Computed values

At the SCAN+rVV10 level, Ni3In2Ge (P6/mmm) shows a volume of 15.7 Å³/atom.
At the r²SCAN level, tetragonal Pt2CdGa intermetallic (P4/mmm) shows a density of states N(E) averaged over approximately E_F ± 0.2 eV of 0.287 states/eV per atom, a G_VRH of 42.72 GPa, a modulus of elasticity (Hill average) of 118.4 GPa, a C11 of 229.8 GPa, a C12 of 124.6 GPa and a C13 of 156.3 GPa.
At the HSE level, tetragonal calcium platinum hydride (Ca2PtH4) (I4/mmm) shows a formation energy from the elements of -0.68 eV per atom.
According to PET-OMAD-S (machine-learned potential), monoclinic Mg3HfZr5 intermetallic (Cm) has a formation energy from the elements of 0.06 eV per atom.
At the HSE level, TiRuNiAl (F-43m) (remark: doubtful: the average over energy may be far from the value at the Fermi level itself, and can even change the other way) shows a density of states N(E) averaged over approximately E_F ± 0.2 eV of 0.587 states/eV per atom.
According to r²SCAN+SOC, hexagonal magnesium copper gallium germanide (Mg3CuGa3Ge2) (P-62m) has a density of states N(E) averaged over approximately E_F ± 0.2 eV of 0.255 states/eV per atom.
At the rev-vdW-DF2 level, Cs2KIn2I5 (C2/m) (remark: doubtful: it includes the strain energy of another functional's geometry) shows an enthalpy of mixing ΔH_mix from the C2/m end members Cs3In2I5 and K3In2I5 of 2.012 meV atom⁻¹.
According to PET-OMAD-S (machine-learned potential), monoclinic GeSi7 (Cm) (ε_biax = -2.4% in the (001) plane, all other strains zero) (remark: without LO-TO splitting) has a highest Γ-point phonon frequency of 526 cm^-1.
At the HSEsol level, rhombohedral AgAl4 intermetallic (R-3m) (-2% uniaxial strain parallel to [11-20]) shows a volume of 16.0 Å³/atom.
At the r²SCAN level, Pb2O3 (P21/c) (at 4 GPa) shows a lattice constant a of 7.490 angstrom, a unit-cell parameter b of 5.608 angstrom, a lattice parameter c of 7.741 angstrom, a crystallographic density D_x of 10.27 g/cm³, an average nearest-neighbor distance of 2.168 angstrom and a d_min(Pb–first shell) of 2.099 angstrom. When Pb2O3 (P21/c) at ambient pressure is measured, the density is 10.05 g/cm³ (298 K).
According to PBEsol+SOC, cubic ScIrCu6 intermetallic (Fm-3m) has a density of states N(E) averaged over approximately E_F ± 0.2 eV of 0.466 states/eV per atom.
At the GGA-PBEsol level, rhombohedral platinum silver boride (Pt2AgB) (R3m) shows a formation energy from the elements of -0.09 eV per atom.
At the HSE12s level, tetragonal HfTiLi2 intermetallic (P4mm) (constrained to the HfTiAg2 lattice) shows a density of states N(E) averaged over approximately E_F ± 0.2 eV of 0.656 states/eV per atom and an average Fermi velocity of 3.582 10⁵ m/s.
According to PET-OMat-S (machine-learned potential), tetragonal CaMg2Ag2 intermetallic (I4/mmm) (ε_biax = +2% in the (100) plane, all other strains zero) (remark: without LO-TO splitting) has a highest Γ-point phonon frequency of 244 cm^-1.
At the r²SCAN level, tetragonal strontium lanthanum nickel nitride (SrLaNi2N2) (P-4m2) shows a total magnetic moment per atom of 0.17 μB per atom.
At the r²SCAN level, orthorhombic La2InSn3Al4 intermetallic (Amm2) (constrained to the La2InGa3Al4 lattice) shows a density of states N(E) averaged over approximately E_F ± 0.2 eV of 0.421 states/eV per atom.
According to r²SCAN+SOC, tetragonal SrGa6 intermetallic (P4/mmm) has a formation energy from the elements of -0.30 eV per atom.
According to GGA-PBEsol, CdSnTe2 (R-3m) has a density of states N(E) averaged over approximately E_F ± 0.2 eV of 0.280 states/eV per atom, an average Fermi velocity of 6.440 10⁵ m/s, an orientationally averaged unscreened plasma frequency of 3.391 eV, an intraband plasma frequency ω_p (E ∥ ab) of 3.350 eV, a c-axis Drude plasma frequency of 3.473 eV and an orientationally averaged ρλ figure of merit of 28.52 10⁻¹⁶ Ω m².
According to AM05, hexagonal lanthanum fluoroselenide (P6_3/mmc) has a formation energy from the elements of -3.05 eV per atom.
At the r²SCAN level, orthorhombic lutetium ruthenium phosphide (Lu2RuP) (Amm2) shows a formation energy from the elements of -1.02 eV per atom.
At the optPBE-vdW level, monoclinic tin germanide (SnGe) (Cm) (constrained to the AlGe lattice) shows a computed band gap E_g of 0.00 eV.
According to rVV10, rhombohedral hafnium zirconium tin sulfide (HfZrSnS6) (R3) (P = 1 GPa) has a computed band gap E_g of 0.21 eV.
According to DFT-LDA, Cs2GeF2Cl4 (I4/mmm) (remark: doubtful) has a hole effective mass (harmonic mean over directions) of 1.528 mₑ.
According to LDA (VWN), cubic Pt2CuLi intermetallic (Fm-3m) (constrained to the Pt2CuZn lattice) has a density of states N(E) averaged over approximately E_F ± 0.2 eV of 0.782 states/eV per atom and an average Fermi velocity of 3.529 10⁵ m/s.
At the HSE level, cubic MgPt6Ag intermetallic (Fm-3m) shows a volume of 15.4 Å³/atom.
According to r²SCAN, monoclinic SnGe2Pb2 (Cm) (remark: without LO-TO splitting) has a highest Γ-point phonon frequency of 240 cm^-1.
At the HSE level, rhombohedral sodium iron lead oxide (NaFePb2O6) (R3) shows a largest single-site spin moment (m_max) of 2.686 μ_B.
According to PET-MAD-S 1.6 (machine-learned potential), rhombohedral indium bismuth oxide (InBiO3) (R-3) (P = 2 GPa) has a volume of 14.0 Å³/atom. As measured, InBiO3 (Pna21) at ambient pressure has a volume of 13.99 Å³/atom (diffraction).
According to GGA-PBEsol, Rb4SeTe (R-3m) (remark: doubtful) has a hole effective mass (harmonic mean over directions) of 2.343 mₑ.
According to GFN1-xTB (tight binding), rhombohedral indium gallium phosphide (In4GaP5) (R3m) has a B_0 of 69 GPa.
At the GGA-PBEsol level, rhombohedral WNbMo3 intermetallic (R3m) shows a min. optical phonon freq. at Γ (imag. as negative) of 173.9 cm^-1, a phonon-limited basal-plane resistivity at room temperature of 5.169 μΩ-cm, a phonon-induced electrical resistivity in the c direction at room temperature of 4.560 μΩ-cm, an electron-phonon coupling strength λ of 0.264 and a conduction-electron mean free path at room temperature of 17.23 nm.
According to rVV10, monoclinic ZrPt2S3Se3 (Cm) has a B_0 of 41 GPa.